DFT results

Calculations on Si-I with r2SCAN+rVV10 yield a bulk modulus K of 99 GPa. As measured, it has a bulk modulus of 97.8 GPa.

With r2SCAN+D4, we obtain for C₃N₃F₃ in No. 15 a bulk modulus K of 7 GPa.

Calculations on Rb₂LiRuH₆ (rubidium lithium ruthenium hydride) in No. 164 with DFT-r2SCAN yield a bulk modulus K of 17 GPa.

Calculations on ErNiAl₄ intermetallic in No. 63 with DFT-r2SCAN yield a bulk modulus K of 103 GPa.

With r2SCAN+rVV10, we obtain for Mg₃SbN in No. 221 a bulk modulus K of 88 GPa.

With DFT-r2SCAN, we obtain for NbCuSi (niobium copper silicide) in No. 129 a bulk modulus K of 195 GPa.

Calculations on orthorhombic Ba₂SiO₄ with DFT-r2SCAN yield a bulk modulus K of 80 GPa.

Calculations on SrP3 in C2/m with DFT-r2SCAN yield a bulk modulus K of 51 GPa.

With r2SCAN+rVV10, we obtain for orthorhombic Bi₂SiO₅ in No. 36 a bulk modulus K of 87 GPa. Experimentally, Bi2SiO5 (monoclinic ferroelectric, Cc) has a bulk modulus of 69 GPa (300 K, high-pressure synchrotron powder XRD).

With DFT-r2SCAN, we obtain for ε-TiO a bulk modulus K of 234 GPa.

Calculations on Cr5O12 in Pbcn with r2SCAN+U yield a bulk modulus K of 68 GPa.

Calculations on V₂RuPt intermetallic in No. 65 with DFT-PBEsol yield a bulk modulus K of 269 GPa.

With DFT-r2SCAN, we obtain for CrVO4-type InPO₄ a bulk modulus K of 101 GPa. When it is measured, the bulk modulus is 97 GPa (powder, synchrotron XRD in a diamond anvil cell).

Calculations on TiCoSi (titanium cobalt silicide) in No. 62 with DFT-r2SCAN yield a bulk modulus K of 186 GPa.

With DFT-PBEsol, we obtain for ZrNb₂C₂ (zirconium niobium carbide) in No. 15 a bulk modulus K of 215 GPa.

With DFT-r2SCAN, we obtain for Th₂S₃ (thorium sulfide) in No. 62 a bulk modulus K of 99 GPa.